{"compound": "RbFe₂F₆", "space_group": "Pnma, No. 62", "method": "r²SCAN+U", "remark": "without LO-TO splitting", "ω_max(Γ) [cm^-1]": 572}
{"compound": "LaScO3", "space_group": "I4/mcm", "method": "DFT-r2SCAN", "remark": "has imaginary modes; without LO-TO splitting", "ω_max(Γ) [cm^-1]": 742}
{"compound": "Ca₅Zr₃F₂₂", "space_group": "P2₁2₁2, No. 18", "method": "DFT-r2SCAN", "remark": "without LO-TO splitting", "ω_max(Γ) [cm^-1]": 589}
{"compound": "Co₈Al", "space_group": "I4/mmm, No. 139", "method": "DFT-r2SCAN", "remark": "without LO-TO splitting", "ω_max(Γ) [cm^-1]": 334}
{"compound": "strontium nickel tungstate (Sr₂NiWO₆)", "space_group": "C2/m, No. 12", "method": "r²SCAN+U", "remark": "has imaginary modes; without LO-TO splitting", "ω_max(Γ) [cm^-1]": 853, "experimental value": "Sr2NiWO6 (I4/m): highest zone-centre phonon 850 cm⁻¹ (powder, Raman)"}
{"compound": "CsSmCdTe3", "space_group": "Cmcm", "method": "r²SCAN+rVV10", "remark": "without LO-TO splitting", "ω_max(Γ) [cm^-1]": 166}
{"compound": "Ca₃YAs₃", "space_group": "P2₁3, No. 198", "method": "DFT-r2SCAN", "remark": "without LO-TO splitting", "ω_max(Γ) [cm^-1]": 232}
{"compound": "pyrite-type osmium ditelluride", "method": "DFT-r2SCAN", "remark": "without LO-TO splitting", "ω_max(Γ) [cm^-1]": 206}
{"compound": "Han purple (BaCuSi₂O₆)", "space_group": "I4₁/acd, No. 142", "method": "DFT-r2SCAN", "remark": "without LO-TO splitting", "ω_max(Γ) [cm^-1]": 1099}
{"compound": "silver thioarsenate (Ag₃AsS₄)", "space_group": "I4̄2m, No. 121", "method": "DFT-r2SCAN", "remark": "has imaginary modes; without LO-TO splitting", "ω_max(Γ) [cm^-1]": 361}
{"compound": "BaSeF", "space_group": "C2/m, No. 12", "method": "r²SCAN+rVV10", "remark": "without LO-TO splitting", "ω_max(Γ) [cm^-1]": 288}
{"compound": "CuC₃N₃H₄Cl", "space_group": "P1̄, No. 2", "method": "r²SCAN+rVV10", "remark": "without LO-TO splitting", "ω_max(Γ) [cm^-1]": 3259}